Calculated properties

* tin telluride (SnTe) in P6_3/mmc, NiAs-type before relaxation: r²SCAN cell volume per atom 33.0 Å³ per atom; vs expt.: SnTe (Fm-3m): volume 31.11 Å³/atom (diffraction)
* NaIn2TiCl6 in R-3: PBEsol magnetic moment per atom 0.10 μB per atom